DFT results

- H2SeO4 (#19), ε_[010] = -0.5%, uniaxial: HSE06@PBE calculated smallest direct gap 5.730 eV
- GaAl3O6 (#146), (0001) in-plane biaxial strain of +2.4%: HSE06@PBE calculated smallest direct gap 5.675 eV; vs observed: GaAl3O6 (alloy, R-3c): band gap = 7.88 eV (film, XPS energy-loss onset)
- InGaAlAs3 (#186): HSE06 calculated smallest direct gap 0.972 eV
- SrCaTi2O6 (#123): SCAN calculated smallest direct gap 2.397 eV
- KF (Fm-3m): PBEsol calculated smallest direct gap 5.838 eV; vs observed: band gap = 10.7 eV (rocksalt)
- Ge3N4 (trigermanium tetranitride) (#159): PBE+D3(BJ) calculated smallest direct gap 2.379 eV
- Al4PAs2Sb (#6), +2.4% [001] uniaxial strain, lateral dimensions fixed: HSE06 calculated smallest direct gap 1.350 eV
- ZnWO4 (zinc tungsten oxide) (#15): HSE06@PBE calculated smallest direct gap 5.035 eV
- CuPt-type InAlP2: r2SCAN calculated smallest direct gap 2.107 eV; vs observed: Al0.5In0.5P (alloy, F-43m): smallest direct gap = 2.61 eV (film, 6e+17 carriers per cm³, p-type cladding layer in laser structure, photoreflectance)
- GaAlO3 (#160), ε_[1-100] = -3%, uniaxial: HSE06@PBE calculated smallest direct gap 3.731 eV; vs observed: GaAlO3 (alloy, R-3c): band gap = 6.45 eV (film, XPS energy-loss onset)
- PbSnSSe (#38), ε_[100] = -2%, uniaxial: HSE06@PBE calculated smallest direct gap 1.077 eV
- Ta3NbO10 (Pmm2), +4.5% uniaxial strain along [001]: HSE06@PBE calculated smallest direct gap 4.514 eV
- Li2NbSbO6 (#148): HSE06@PBE calculated smallest direct gap 4.930 eV
- ScGaN2 (R-3m): PBE0 calculated smallest direct gap 4.652 eV
- YLuAl2O6 (#121): r2SCAN+rVV10 calculated smallest direct gap 4.357 eV
- 3C-SiC (F-43m), +3% uniaxial strain along [110]: HSE06@PBE calculated smallest direct gap 5.493 eV; vs observed: unstrained SiC (3C, F-43m): smallest direct gap = 6.0 eV (298 K)